Simulation summary

DFT-LDA gives the (100) surface of PuRu2Si2 [I4/mmm] (6.1 Å film) a work function of 4.54 eV.

GGA-PBEsol gives a neutral Ge-on-Co antisite (next to 8 Co, 2 Ge and 3 Si) in Co4SiGe [Pmc21] (24-atom cell) a density of states within about 0.4 eV of the Fermi level of 0.894 states/eV per atom, a spin polarisation near the Fermi level of -14.21 %, a net spin moment of the cell of 4.567 μB and a largest spin moment on one atom of 0.737 μB.

r²SCAN predicts that neutral V_{Al} (site 1 of 2) in Al3NbPt12 [P4/mmm, #123] (cell size N_atoms = 32) has a mean outward shift of the defect site's first shell of neighbours of -0.018 Å and a largest shift of a host atom of 0.095 Å.

GGA-PBEsol predicts that NiV2S4 [C2/m] has a formation energy of -0.94 eV/atom.

GGA-PBEsol gives the (100) surface of Ni2AuZn [I-4m2] (7.5 Å film) a work function of 4.91 eV.

r²SCAN gives the (100) face of MgSe2Zn [Pmn2_1, #31] (film thickness 10.2 Å) an electron affinity of 3.35 eV.

r²SCAN predicts that neutral V_{Ge} in AgBaGeMg2 [I4mm, #107] (relative to the pure elements, supercell of 25 atoms) has a formation energy of 1.97 eV.

GGA-PBEsol gives a (111) slab of Al3Ti (thickness ~9 Å, Ir replacing the outermost Al atoms) a density of states within about 0.2 eV of the Fermi level of 0.742 states/eV per atom.

r²SCAN predicts that the (001) face of Mg3Rh2Zn4 [C2/m, #12] (film thickness 7.7 Å) has a surface energy of 1.00 J/m2.

HSEsol predicts that Bi2CeLi3 [P-3m1, #164] has a net magnetic moment of 0.17 μB/atom.

HISS predicts that NiSiSe [Pca21] (remark: doubtful) has a computed band gap of 0.50 eV.

PET-OMat-S (machine-learned potential) predicts that Co6Cr2Ge3Mn [C2/m, #12] has a volume of 11.9 Å³/atom.

r²SCAN gives Co5Pd3 [P3m1] a density of states within about 0.2 eV of the Fermi level of 0.737 states/eV per atom, a spin polarisation near the Fermi level of -63.44 % and a largest spin moment on one atom of 2.084 μB.

r2SCAN-L gives neutral Ta_{Nb} (site 2 of 2) in C7Nb2Ta4Ti [Cm, #8] (relative to the pure elements, supercell of 42 atoms) (remark: doubtful: it includes the strain energy of another functional's geometry) a formation energy of -0.09 eV.

HISS gives Sr2CoWO6 [P21/c] a largest spin moment on one atom of 2.699 μB. Measurements on it find an ordered moment of 2.35 μB (powder, for Co, 4 K, neutron diffraction).

GGA-PBEsol gives the (11-20) surface of KN3 [R-3m] (8.3 Å film) an electron affinity of 1.02 eV.